Calculated properties

Calculations on Nb$_{6}$Os$_{4}$Re$_{3}$Ta$_{5}$ [Cmmm, No. 65] with r2SCAN yield a volume of 16.4 A^3/atom.

With r2SCAN+rVV10, we obtain for ordered Sr$_{0.5}$Ca$_{0.5}$S [P$\bar{3}$m1, No. 164] a volume of 25.3 A^3/atom.

Calculations on Rb2KTlTe4 [Pm] with r2SCAN+rVV10 yield a volume of 36.8 A^3/atom.

Calculations on BrIrSe [Pnma, No. 62] with r2SCAN+rVV10 yield a volume of 21.1 A^3/atom.

Calculations on F$_{2}$Hg [Pnma, No. 62] with r2SCAN yield a volume of 13.4 A^3/atom. When F2Hg (Fm-3m) is measured, the volume is 14.17 Å³/atom (diffraction).

With r2SCAN+U, we obtain for CrO$_{4}$Ru [P$\bar{4}$2$_{1}$m, No. 113] a volume of 10.2 A^3/atom.

With r2SCAN+rVV10, we obtain for Mg$_{2}$N$_{5}$S$_{2}$Sm$_{3}$ [P4mm, No. 99] a volume of 17.0 A^3/atom.

Calculations on BaCuFeLuO$_{5}$ [P4mm, No. 99] with r2SCAN+U yield a volume of 12.7 A^3/atom. As measured, it has a volume of 12.58 Å³/atom (diffraction).

With r2SCAN, we obtain for CoRh [Pm$\bar{3}$m, No. 221] a volume of 12.9 A^3/atom.

Calculations on PrNiTeO6 [P-31c] with r2SCAN yield a volume of 13.0 A^3/atom.

With PBE, we obtain for GeLi$_{3}$ [P6$_{3}$/mmc, No. 194] a volume of 17.1 A^3/atom.

With r2SCAN, we obtain for Bi$_{4}$Rh$_{6}$Sr [P$\bar{6}$m2, No. 187] a volume of 20.0 A^3/atom.

With r2SCAN, we obtain for N$_{3}$ThV [R3c, No. 161] a volume of 11.9 A^3/atom.

Calculations on Mg$_{3}$Sn [Pm$\bar{3}$m, No. 221] with PBE yield a volume of 22.7 A^3/atom.

Calculations on MnNiP [P$\bar{6}$2m, No. 189] with PBE yield a volume of 11.5 A^3/atom.

With r2SCAN+U, we obtain for CdCs$_{4}$F$_{12}$Ni$_{3}$ [R$\bar{3}$m, No. 166] a volume of 16.7 A^3/atom. When CdCs4F12Ni3 (R-3m) is measured, the volume is 16.70 Å³/atom (diffraction).

With r2SCAN+rVV10, we obtain for BeCN2 [R3m] a volume of 8.9 A^3/atom.

Calculations on CuAu-ordered Ga2SbAs [P-4m2] with r2SCAN yield a volume of 25.7 A^3/atom.

Calculations on MnO$_{5}$PdSr$_{2}$ [P4/mmm, No. 123] with r2SCAN yield a volume of 12.6 A^3/atom.

With r2SCAN, we obtain for Ba$_{3}$ClInSe$_{4}$ [I4/mcm, No. 140] a volume of 31.3 A^3/atom. When Ba3ClInSe4 (I4/mcm) is measured, the volume is 30.39 Å³/atom (153 K, diffraction).

Calculations on AsMnNb [P$\bar{6}$2m, No. 189] with PBE yield a volume of 14.8 A^3/atom.

With PBE, we obtain for LiScRh2 [Fm-3m] a volume of 14.8 A^3/atom.

With r2SCAN, we obtain for B$_{3}$BeCr$_{2}$ [P6$_{3}$/mmc, No. 194] a volume of 7.4 A^3/atom.

With r2SCAN+U, we obtain for Cr$_{5}$O$_{6}$ [Cmmm, No. 65] a volume of 10.6 A^3/atom.